Q: What does SCAN give for the (100) surface plane of tetragonal actinium oxychloride (AcOCl) (P4/nmm, no. 129) (10.5 Å thin film)?
A: The ionization energy is 5.34 eV.

Task: estimate the HSE06 result for cubic MgRhPdZn (F-43m, no. 216).
Answer: D(E) averaged from about 0.2 eV below to about 0.2 eV above EF 0.193 states/eV per atom and mean Fermi velocity ⟨vF⟩ 9.425 10⁵ m/s

Task: estimate the optPBE-vdW result for rhombohedral SnSi₃C (R3m, no. 160) (remark: doubtful: it includes the strain energy of another functional's geometry).
Answer: E_f 0.46 eV per atom

Q: What does r2SCAN give for La2AgSn2 (P4/mbm)?
A: The volume per atom is 29.2 A^3/atom.

Q: What does r2SCAN give for the tetragonal Cd₂SnGeAs₄ (100) surface (I-42m, no. 121) (11.8 Å thin film)?
A: The E_surf is 0.67 J m-2.

Experiment gives bulk AsP (alloy, Cmce) a band gap of 0.23 eV (FTIR absorption).
Task: estimate the HSE06+D3(BJ) result for a two-dimensional crystal of monoclinic AsP (P2/m, no. 10) (1-layer slab).
Answer: theoretical minimum direct band gap 2.623 eV

Q: What does r2SCAN give for a tin-for-niobium substitution (Sn(Nb)) in orthorhombic Ti₂NbB₄ (Immm, no. 71) (1/5 substitution)?
A: The cell parameter a is 3.067 Å, the unit-cell parameter b is 3.345 Å, the c lattice constant is 13.73 Å, the mean dopant-site bond length (CN = 12) is 2.518 Å and the relative variation of the volume per atom is 1.312 %.

Q: What does r2SCAN give for a neutral Ge vacancy (4-fold site) in Ba2Pd4AuGe3 (P-4m2) (30-atom cell, from the pure elements)?
A: The energy of formation is 0.37 eV.